Computed values

Bi15YO24 [Pm, No. 6] by derived from a search for surface states (r2SCAN) (remark: may differ on a face or cut of like energy; a learned potential puts a cut that couldn't be used 0.12 J/m² lower; the crystal distorts in a learned potential) -> semi-local surface gap normalised to the bulk value, E_g,surf/E_g,bulk 93 %
B33 PtHf by r²SCAN -> rigidity modulus 63 GPa, Young's modulus E 169 GPa
Sn3MnCd4Ag8Se12S4 [Cm, No. 8] by r2SCANh -> theoretical VBM–CBM gap 0.0 eV
GaInO2 [R-3m, No. 166], Fe interstitial defect (Fe_i) by r²SCAN -> change in cell volume induced by one extra iron atom 23.3 Å3, change in total cell magnetisation on addition of one iron atom 3.32 Bohr magnetons
AlWB MAB phase, (0 1 0) facet by the study of adsorption in BEEF-vdW (on RPBE's structures) -> σ_BEEF-vdW(ΔE_ads(H)) 0.14 eV, BEEF-vdW uncertainty in the adsorption energy of CO 0.31 eV, BEEF-vdW ensemble uncertainty in the adsorption energy difference between H and CO 0.25 eV
Sr7MnAl16Si16O64 [P-3] by r²SCAN -> E_f -3.2 eV atom⁻¹
MnCo5Al4 [P4/mmm], (110) surface by r²SCAN -> surface energy 2.3 J/m²
MnGe2Se4 [R-3m, No. 166] by r2SCAN+rVV10 -> interlayer sliding barrier 1.38 meV/Å^2, interlayer slip barrier (harder-to-shear interface if there are two) 1.38 meV/Å^2
Ba4SrHf5O15 [R-3m], (11-20) surface by r²SCAN -> surface energy 1.6 J/m²
Ga3YS6 [R-3, No. 148] by HSE06 -> theoretical VBM–CBM gap 2.2 eV
Sn2In2CuAgS8 [Imm2, No. 44] by HSE06 -> theoretical E_g^dir 1.51 eV
AlCuMgLi [F-43m, No. 216], (1 0 0) facet by r²SCAN -> surface energy 1.2 J/m²
NbTi [Cmmm, No. 65] by r²SCAN -> E_f 0.0 eV atom⁻¹
Rb16K7CrRh8Cl48 [P1] by r²SCAN -> E_f -1.7 eV atom⁻¹
IrIn15Se16S8 [Cm, No. 8] by r2SCAN+rVV10 -> volume 32 A^3/atom
AuCN [P6mm] by r2SCAN+rVV10 -> E_f 0.4 eV atom⁻¹
FeHf3Ge3 [C2/m, No. 12], (0 0 1) facet by the study of adsorption in BEEF-vdW (on RPBE's structures) -> BEEF-vdW uncertainty in the adsorption energy of CO 0.20 eV
NiLi2SiO4 [Pmn2_1, No. 31] by r²SCAN -> site magnetic moment (max.) 1.59 Bohr magnetons, magnetization 0.00 T, ferromagnetic stabilization energy relative to the lowest competing magnetic order -12 meV per magnetic atom
PaScBa2O6 [Fm-3m, No. 225] by r²SCAN -> volumetric mass density 6.85 g cm⁻³, formation energy ΔE_cp relative to the most competing phases 5 meV per atom, E_coh 6.80 eV atom⁻¹
AgYbGe [P-62m, No. 189], (10-10) facet by r²SCAN -> surface energy 1.2 J/m²
Al2Ir3Ta [P4/mmm, No. 123] by r²SCAN -> volume 14 A^3/atom
Ce3GeO8 [I-42m, No. 121] by r²SCAN -> rigidity modulus 52 GPa, Young's modulus E 141 GPa
Zn2NCl [Pna2_1, No. 33] by HSE06 -> theoretical E_g^dir 3.61 eV; vs experiment: band gap 3.21 eV
alpha-SnSe by vdW-DF3-opt2 -> volume 27 A^3/atom; vs experiment: SnSe (Fm-3m): volume 27.27 Å³/atom (diffraction)